Simulation summary

A manganese substitutional on tungsten (Mn_{W}) in delta-tungsten mononitride [P-6m2, no. 187] (1/18 substitution) was studied in GGA-PBE, where its lattice constant a equals 2.869 Å, its lattice constant c equals 2.888 Å, its mean distance from the doped site to its 6 nearest neighbours equals 2.242 Å and its change in volume per atom equals -0.446 %.
Ba2ZrTiO6 [Fm-3m] was studied in GGA-PBE, where its elastic Debye temperature equals 550.8 K.
Within LDA, a neutral scandium vacancy (V_{Sc}) (site 1 of 2) in Sc₃In₂N₅ [R-3m, no. 166] (pure-element reservoirs, 30-atom supercell) (remark: doubtful: it includes the strain energy of another functional's geometry) is found to have a defect formation energy of 9.56 eV.
Within r2SCAN+D3(BJ), a sheet of TiPtSe3Te [Pm] (1 layer) (remark: doubtful) is found to have an ionization energy of 4.94 eV.
A neutral oxygen vacancy (V_{O}) (next to 1 Ge and 2 Sn) in SnGeO₄ [Cmmm, no. 65] (supercell of 24 atoms) was studied in GGA-PBEsol, where its calculated widest gap near the Fermi level equals 1.412 eV and its calculated gap between filled and empty levels equals 1.412 eV.
A slab cut parallel to the (11-20) plane of Ta₂CS (ca. 8 Å thick, in the ordered crystal's own setting, outermost C sites occupied by Si) was studied in GGA-PBEsol, where its work function equals 4.64 eV.
Within PET-OMat-S (machine-learned potential), the (11-20) surface of Na2PtC2 [P-3m1] (4.5 Å film) is found to have a surface energy of 0.39 J/m2.
Within r²SCAN, B substituting for C in Y2CH2 [P-3m1] (1 in 6) is found to have a density of states within about 0.4 eV of the Fermi level of 0.269 states/eV per atom.
MgCdZn₂O₄ [P3m1, no. 156] was studied in PBEsol+D3(BJ), where its hole mass (harmonic mean over directions) equals 0.668 m_e.
Within GGA-PBEsol, a neutral sulfur vacancy (V_{S}) (next to 4 Pb and 2 Sn) in SnPb₃S₄ [Cmmm, no. 65] (pure-element reservoirs, 32-atom supercell) is found to have a defect formation energy of 2.04 eV.
Within GGA-PBEsol, AuAlS₃(010) surface [Cc, no. 9] (slab thickness = 11.3 Å) is found to have an electron affinity of 5.38 eV.
Experimentally, SiSSe (phase not stated) has a density of 2.63 g/cm³ (orthorhombic, shock-synthesised). SiSSe [P3m1, no. 156] was studied in PBE+D3(BJ), where its lattice constant a equals 3.374 Å, its lattice constant c equals 5.860 Å, its density equals 3.998 g/cm³, its mean distance to the nearest neighbour equals 2.374 Å and its mean spacing of the layers equals 5.860 Å.
Within GGA-PBE, a copper substitutional on zinc (Cu_{Zn}) (site 1 of 5) in CdZn₅O₆ [P3m1, no. 156] (1/15 substitution) (remark: doubtful: the moment doesn't fit the electron count, so bands are partly filled on this k-mesh) is found to have a net spin moment of the cell of 1.125 μB and a largest spin moment on one atom of 0.595 μB.
Ba₂AlTaO₆ (barium aluminum tantalate) [P4/mmm, no. 123] was studied in MACE-MPA-0 (machine-learned potential), where its volume equals 13.4 Å³/atom.
An isolated sheet of WMoO₆ [Pm, no. 6] (2 monolayers) was studied in HSE06@PBE, where its calculated smallest direct gap equals 3.308 eV.
Within GGA-PBEsol, TaNbMo₂Co₈ [P3m1, no. 156] is found to have a lattice constant a of 4.654 Å and a lattice constant c of 7.613 Å.
A molybdenum substitutional on vanadium (Mo_{V}) in Na₃VO₄ (trisodium orthovanadate) [I-42m, no. 121] (+2.4% biaxial strain in the (001) plane, 1/4 doping) was studied in HSE, where its calculated widest gap near the Fermi level equals 3.473 eV, its calculated gap between filled and empty levels equals 1.897 eV, its net spin moment of the cell equals 1 μB and its largest spin moment on one atom equals 0.388 μB.
tetragonal zirconium(IV) oxide(100) surface (slab thickness = 3.6 Å) was studied in LAK, where its ionization energy equals 6.47 eV.
Within PBE0, ScTaO₄ (scandium orthotantalate) [Cmmm, no. 65] is found to have a calculated smallest direct gap of 4.974 eV.
The (110) surface of rock-salt CsF [Fm-3m] (12.6 Å film) was studied in LDA, where its electron affinity equals 0.98 eV.
Within GGA-PBE, Si₂GeO₆ [C222, no. 21] (remark: doubtful: it includes the strain energy of another functional's geometry) is found to have an energy of mixing from SiO2 and GeO2 in the P6222 structure of 3.024 meV/atom.
Experimentally, Fe (Fm-3m) has a volume of 11.58 Å³/atom (diffraction). Within CHGNet 0.3.0 (machine-learned potential), Fe (elemental iron) [Fm-3m, no. 225] is found to have a volume of 10.7 Å³/atom.
BaCa₂S₃(11-20) surface [P-3m1, no. 164] (slab thickness = 4.1 Å) was studied in GGA-PBEsol, where its mean distance to the nearest neighbour equals 2.693 Å, its distance between the film's outermost nuclei equals 2.333 Å and its shortest distance between two atoms equals 2.646 Å.
Within r²SCAN, Y substituting for Sr in SrPt2 [Fd-3m] (1 in 8) is found to have a density of states within about 0.4 eV of the Fermi level of 0.550 states/eV per atom.
Within r2SCAN+D3(BJ), Ga2GeTe [R3m] is found to have a density of states within about 0.2 eV of the Fermi level of 0.026 states/eV per atom.
Cs2PbSnI3Cl3 [Pmmm] was studied in PET-OMat-S (machine-learned potential), where its volume equals 44.3 Å³/atom.
Within GGA-PBE, Al₃BAs₄ [P-43m, no. 215] is found to have a bulk modulus of 77 GPa.
Within LDA, FeW [Pm-3m] is found to have a calculated band gap of 0.00 eV.
Within MACE-MPA-0 (machine-learned potential), HfZrTi₆Si₈ [Cmmm, no. 65] is found to have a highest zone-centre vibration of the computed cell of 377.8 cm⁻¹.
Within GGA-PBE, BaPbSO5 [Cm] is found to have a density of 5.318 g/cm³, a mean distance to the nearest neighbour of 1.817 Å, a lattice constant a of 14.35 Å, a lattice constant b of 5.900 Å, a lattice constant c of 7.439 Å and a β of the conventional cell of 115.1 °.
In experiments on SnS2 (P-3m1), the ionisation energy is 6.44 eV (single crystal, 300 K, slight surface contamination, possible band bending, XPS). Within r2SCAN+D3(BJ), a sheet of 2H-SnS2 [P-3m1] (1 layer) is found to have an ionization energy of 7.07 eV.
BiSbTe3 [Cm] was studied in PBE+D3(BJ), where its energy of formation equals -0.12 eV/atom.